Simulation summary

As measured, HfSiO4 (I41/amd) has a volume of 10.73 Å³/atom (diffraction). Calculations on HfSiO₄ (space group No. 141) with MACE-MPA-0 (machine-learned potential) yield an average volume per atom of 11.0 Å³/atom.
Calculations on ordered Cd₀.₂₅Hg₀.₇₅S (space group No. 215) with PBEsol yield an average volume per atom of 25.5 Å³/atom.
As measured, Ta2C (P-3m1) has a volume of 13.77 Å³/atom (293 K, diffraction). With MACE-MPA-0 (machine-learned potential), we obtain for tantalum carbide (Ta₂C) (space group No. 227) an average volume per atom of 13.8 Å³/atom.
Calculations on cerium rhodium phosphide (CeRh₂P₂) (space group No. 129) with PBEsol yield an average volume per atom of 15.9 Å³/atom.
Calculations on ordered Zn₀.₅Cd₀.₅Si₀.₅Ge₀.₅O₃ (space group No. 146) with PBE yield an average volume per atom of 9.9 Å³/atom.
In experiments on PdF2 (P42/mnm), the volume is 13.87 Å³/atom (diffraction). Calculations on rutile-type PdF₂ with SevenNet-l3i5 (machine-learned potential) yield an average volume per atom of 14.2 Å³/atom.
Calculations on Y₂GeSiO₇ (space group No. 8) with MACE-MPA-0+D3(BJ) (machine-learned potential) yield an average volume per atom of 13.7 Å³/atom.
With Stillinger-Weber (force field), we obtain for ordered ZnS₀.₂₅Se₀.₅Te₀.₂₅ (space group No. 156) an average volume per atom of 23.7 Å³/atom.
Calculations on magnesium ruthenium oxide (MgRuO₃) (space group No. 161) with MACE-MPA-0 (machine-learned potential) yield an average volume per atom of 10.6 Å³/atom.
In experiments on BaZrO3 (Pm-3m), the volume is 14.73 Å³/atom (diffraction). Calculations on barium zirconium oxide (BaZrO₃) (space group No. 74) with SevenNet-l3i5 (machine-learned potential) yield an average volume per atom of 15.4 Å³/atom.
When Na3BiO4 (P2/c) is measured, the volume is 13.08 Å³/atom (diffraction). With PBE, we obtain for sodium bismuth oxide (Na₃BiO₄) (space group No. 13) an average volume per atom of 13.7 Å³/atom.
With PET-OMat-S (machine-learned potential), we obtain for antifluorite Mg2Ge (space group Fm-3m) an average volume per atom of 22.0 Å³/atom.
Calculations on ordered BeSe₀.₂₅S₀.₇₅ (space group No. 215) with PET-OMat-S (machine-learned potential) yield an average volume per atom of 15.2 Å³/atom.
When LuS (Fm-3m) is measured, the volume is 18.82 Å³/atom (diffraction). With r2SCAN, we obtain for lutetium sulfide (LuS) (space group No. 194) an average volume per atom of 19.7 Å³/atom.
With PET-OMat-S+D3(BJ) (machine-learned potential), we obtain for β-InSe an average volume per atom of 29.5 Å³/atom.
With rigid-ion Morse (force field), we obtain for BaSr₂Zr₂SnO₉ (space group No. 65) an average volume per atom of 14.2 Å³/atom.